Simulation summary

CsCl-type HfRh was studied in revPBE+D3, where its longitudinal sound velocity equals 4.04 km s⁻¹, its shear wave velocity equals 1.35 km s⁻¹ and its Debye characteristic temperature equals 159 K. Measurements on HfRh (phase not stated) find a Debye temperature of 270 K (calorimetric, annealed 3 h at 1600 °C, low-temperature specific heat).
C2GeTi3 [P63/mmc] was studied in revPBE, where its C33 equals 313 GPa, its C44 equals 124 GPa and its C66 equals 127 GPa.
monoclinic CaO6Sr2W was studied in r²SCAN+rVV10, where its length of lattice vector a equals 5.744 Å, its b lattice parameter equals 5.851 Å, its c lattice constant equals 9.994 Å and its unit-cell angle β equals 125.24 °. As measured, it has a = 5.77, b = 5.854 Å (powder X-ray diffraction, on the paper's own axes).
L12 ZrRh3 [Pm-3m] was studied in SCAN, where its heat of formation equals -0.77 eV atom⁻¹.
greenockite (cadmium(II) sulfide) was studied in BLYP (remark: the highest of several in any direction), where its Γ-point LO phonon wavenumber equals 266 cm⁻¹. Measurements on it find a zone-centre LO phonon of 304 cm⁻¹ (wurtzite).
AgSbO3 [Fd-3m] was studied in r²SCAN, where its energy required to separate the solid into free neutral atoms equals 3.94 eV atom⁻¹.
Within r²SCAN, L21 GaNbNi2 is found to have an energy required to separate the solid into free neutral atoms of 5.00 eV atom⁻¹.
Within SCAN, wolframite-type zinc tungsten oxide is found to have a volume of 10.9 A^3/atom. Measurements on it find a volume of 11.03 Å³/atom (diffraction).
Within r²SCAN, L12 PdCu3 [Pm-3m] is found to have an energy required to separate the solid into free neutral atoms of 4.04 eV atom⁻¹.
witherite (barium carbonate) was studied in rev-vdW-DF2, where its heat of formation equals -2.40 eV atom⁻¹. Measurements on it find a formation enthalpy of -1219 kJ/mol, or -2.527 eV/atom (witherite, 298 K).
Al2Li3 [R-3m] was studied in r²SCAN+rVV10, where its heat of formation equals -0.19 eV atom⁻¹.
Within HSE06+D3, lithium metagermanate [Cmc21] is found to have a heat of formation of -2.11 eV atom⁻¹.
Within r²SCAN+D4, hexagonal hafnium diboride is found to have a B0 of 261 GPa. When it is measured, the bulk modulus is 210 GPa (298 K, derived from measured Young's and shear moduli; common value for TiB2, ZrB2 and HfB2).
Within revTPSS, Rb2ZrF6 [P-3m1] (remark: without LO-TO splitting) is found to have a highest-frequency Γ mode without LO–TO splitting of 562 cm⁻¹.
Within r²SCANh, fcc yttrium(II) hydride is found to have a heat of formation of -0.81 eV atom⁻¹. In the lab, it shows a formation enthalpy of -0.7663 eV/atom (cubic, 298 K).
Within RPBE, rock-salt rubidium chloride is found to have an ε(0) of 6.8. In experiments on it, the static permittivity is 4.81 (NaCl structure, 298 K, at 1.6 kHz).
NaCl-type caesium fluoride was studied in RPBE (remark: of the electrons alone, at long wavelengths), where its index of refraction equals 1.47 and its n_max − n_min equals 0.000. As measured, CsF (Fm-3m) has a refractive index of 1.48 (at 390 nm).
Within r²SCAN+rVV10, PRe2 [Pnma] is found to have a shear modulus (isotropic average) of 201 GPa, an E (polycrystalline average) of 500 GPa, an isotropic Poisson ratio ν of 0.243, a C11 of 686 GPa, a C12 of 219 GPa and a C13 of 208 GPa.
EuGa2Se4 [Fddd] was studied in B3LYP, where its theoretical minimum direct energy gap equals 2.56 eV.
Within BEEF-vdW, with its ensemble's spread, C14 HfMn2 [P63/mmc] is found to have a heat of formation of -0.25 eV atom⁻¹. In experiments on HfMn2 (P63/mmc), the formation enthalpy is -61 kJ/mol (give or take 0.021, by direct synthesis calorimetry).
Within r²SCAN+D3, cryolite (trisodium hexafluoroaluminate) is found to have a heat of formation of -3.43 eV atom⁻¹. Experiment gives it a formation enthalpy of -3301.2 kJ/mol, or -3.4215 eV/atom.
caesium chromate [Pnma] was studied in GGA-PBE, where its length of lattice vector a equals 8.581 Å, its b lattice parameter equals 6.419 Å and its c lattice constant equals 11.468 Å. In the lab, Cs2CrO4 (Pnma) shows a = 8.363, b = 6.226, c = 11.135 Å (diffraction, on the paper's own axes).
ferric oxychloride [Pmmn] was studied in PBE+D3, Reuss's bound, as under hydrostatic pressure (remark: D3 may have made this false), where its B0 equals 23 GPa. Measurements on it find a bulk modulus of 45 GPa (FeOCl type, 6 K, XRD equation of state).
Within BEEF-vdW, Cs2O12TeW3 [P63] is found to have a length of lattice vector a of 7.434 Å and a c lattice constant of 13.055 Å. Experiment gives it a = 7.328, c = 12.408 Å (296 K, diffraction).
Within r²SCAN0, cubic cerium(IV) oxide is found to have a volume of 13.0 A^3/atom. Measurements on it find a volume of 13.18 Å³/atom (298 K, diffraction).
Within revTPSS, Td-tungsten telluride (remark: without LO-TO splitting) is found to have a highest-frequency Γ mode without LO–TO splitting of 240 cm⁻¹.
Within vdW-DF-cx, FeB-type LaSi [Pnma] is found to have a heat of formation of -0.78 eV atom⁻¹. Experiment gives LaSi (Pnma) a formation enthalpy of -130 kJ/mol (298 K).
Within LDA, sodium trifluoromanganate [Pnma] is found to have a length of lattice vector a of 5.628 Å, a b lattice parameter of 7.759 Å and a c lattice constant of 5.371 Å. As measured, it has a = 5.747, b = 8.004, c = 5.548 Å (diffraction, on the paper's own axes).
Within vdW-DF-cx, scheelite strontium tungsten oxide [I41/a] is found to have a length of lattice vector a of 5.417 Å and a c lattice constant of 11.896 Å. As measured, it has a = 5.417, c = 11.951 Å (scheelite).
As2Cd4I3 [Pa-3] was studied in GGA-PBEsol, where its heat of formation equals -0.32 eV atom⁻¹.
Within BLYP, Heusler AlHfNi2 [Fm-3m] is found to have a length of lattice vector a of 6.166 Å. In the lab, it shows a = 6.081 Å (Cu2MnAl type).
beta-gallia [C2/m] was studied in vdW-DF2, where its heat of formation equals -1.94 eV atom⁻¹. Experiment gives Ga2O3 (C2/m) a formation enthalpy of -1080 kJ/mol (298 K).